Computed values

yttrium cobalt germanide YCo2Ge2 in I4/mmm, #139 by GGA-PBEsol => density of states within about 0.2 eV of the Fermi level 0.641 states/eV per atom, Drude plasma energy (mean over directions) 3.847 eV, Drude plasma energy (in the basal plane) 3.220 eV, Drude plasma energy (along c) 4.865 eV, resistivity times mean free path, ρλ (mean over directions) 13.92 10⁻¹⁶ Ω m², resistivity times mean free path, ρλ (in the basal plane) 17.23 10⁻¹⁶ Ω m²
Sc-V-Co-Cu compound Sc2V2CoCu in P4/mmm, #123 by WC => density of states within about 0.2 eV of the Fermi level 0.775 states/eV per atom, spin polarisation near the Fermi level 4.02 %, largest spin moment on one atom 0.675 μB
Mn-Fe-Pt-Co compound MnFePtCo5 in Pmmm, #47, -1% uniaxial deformation along [010] by GGA-PBE => density of states within about 0.2 eV of the Fermi level 1.194 states/eV per atom, spin polarisation near the Fermi level -43.65 %, largest spin moment on one atom 3.055 μB, energy relative to the unstrained cell 0.894 meV/atom, uniaxial stress, positive in tension -2.415 GPa
hafnium cobalt silicide HfCo2Si in P4/mmm, #123, +1% uniaxial deformation along [110] by GGA-PBEsol => density of states within about 0.2 eV of the Fermi level 0.731 states/eV per atom, energy relative to the unstrained cell 0.759 meV/atom, uniaxial stress, positive in tension 1.933 GPa
nickel gold cadmium germanide Ni2Au2CdGe in P-6m2, #187, at the lattice parameters of Ni2Cu2CdGe by revPBE => density of states within about 0.2 eV of the Fermi level 0.494 states/eV per atom
Nb-W-Mo compound Nb2WMo in P2/m, #10, -2.4% isotropic strain within the (100) plane by DFT-LDA => density of states within about 0.2 eV of the Fermi level 0.577 states/eV per atom, mean Fermi velocity 6.802 10⁵ m/s, energy relative to the unstrained cell 16.48 meV/atom, mean in-plane stress, positive in tension -7.005 GPa
Fe-Co-Ni compound Fe2Co7Ni in P3m1, #156 by GGA-PBE => density of states within about 0.2 eV of the Fermi level 1.012 states/eV per atom, spin polarisation near the Fermi level -62.00 %, largest spin moment on one atom 2.397 μB
Sn2Se3Te, 2D slab by PBE+D3(BJ) => density of states within about 0.2 eV of the Fermi level 0.217 states/eV per atom
MoHfP2 in P-3m1, +2.4% uniaxial strain along [11-20] by DFT-LDA => density of states within about 0.2 eV of the Fermi level 0.438 states/eV per atom
hafnium germanide HfGe in P-3m1, #164 by WC => density of states within about 0.2 eV of the Fermi level 0.590 states/eV per atom, mean Fermi velocity 4.270 10⁵ m/s
Ni-Ag-Al compound NiAg2Al5 in Pmm2, #25 by PW91 => density of states within about 0.2 eV of the Fermi level 0.359 states/eV per atom
Cu4SbAs in P4mm, #99 by GGA-PBE => density of states within about 0.2 eV of the Fermi level 0.316 states/eV per atom
In2GaSeS3 in P3m1, #156, at 3 gigapascals by r2SCAN+rVV10 => density of states within about 0.2 eV of the Fermi level 0.442 states/eV per atom
hafnium titanium nitride HfTiN2 in P4/mmm, #123, at 2.5 gigapascals by WC => density of states within about 0.2 eV of the Fermi level 0.388 states/eV per atom, mean Fermi velocity 7.731 10⁵ m/s
O'3-NaNiO2 by GGA-PBEsol => density of states within about 0.2 eV of the Fermi level 0.251 states/eV per atom, mean Fermi velocity 1.375 10⁵ m/s, spin polarisation near the Fermi level 87.06 %, largest spin moment on one atom 0.701 μB [measured: ordered moment = 1 μB (monoclinic Jahn-Teller distorted layered structure, powder, for Ni, neutron diffraction)]
hcp Ag, -3% isotropic strain within the (0001) plane by DFT-LDA => density of states within about 0.2 eV of the Fermi level 0.282 states/eV per atom, mean Fermi velocity 13.33 10⁵ m/s, mean in-plane stress, positive in tension -8.015 GPa
hafnium zirconium silicide HfZrSi3 in Cc, #9, -1.2% isotropic strain within the (001) plane by r2SCAN meta-GGA => density of states within about 0.2 eV of the Fermi level 0.443 states/eV per atom, energy relative to the unstrained cell 2.380 meV/atom, mean in-plane stress, positive in tension -2.038 GPa
SbVTe4 in P-6m2, #187 by PBE+D3(BJ) => density of states within about 0.2 eV of the Fermi level 0.526 states/eV per atom, spin polarisation near the Fermi level -26.80 %, largest spin moment on one atom 0.914 μB
MoSiC2 in P-4m2, #115 by WC => density of states within about 0.2 eV of the Fermi level 0.682 states/eV per atom, mean Fermi velocity 3.831 10⁵ m/s
hafnium titanium nitride HfTi4N5 in Immm, #71, at 8 gigapascals by RPBE => density of states within about 0.2 eV of the Fermi level 0.397 states/eV per atom
Fe-Co-Cu compound FeCoCu in P3m1, #156, at the lattice parameters of FeCoPt by GGA-PBE => density of states within about 0.2 eV of the Fermi level 1.182 states/eV per atom, mean Fermi velocity 2.194 10⁵ m/s, spin polarisation near the Fermi level -69.80 %, largest spin moment on one atom 2.609 μB
Co-Cu compound Co3Cu4 in R-3m, #166, +3% isotropic strain within the (0001) plane by DFT-LDA => density of states within about 0.2 eV of the Fermi level 1.050 states/eV per atom, spin polarisation near the Fermi level -64.30 %, largest spin moment on one atom 1.455 μB
platinum palladium silicide PtPdSi2 in Pmn21, #31, -3% uniaxial deformation along [010] by r2SCAN meta-GGA => density of states within about 0.2 eV of the Fermi level 0.225 states/eV per atom, energy relative to the unstrained cell 10.07 meV/atom, uniaxial stress, positive in tension -7.175 GPa
Nb-Ni-Al compound NbNiAl2 in Fm-3m, #225, at 4.5 gigapascals by GGA-PBE => density of states within about 0.2 eV of the Fermi level 0.994 states/eV per atom, mean Fermi velocity 2.822 10⁵ m/s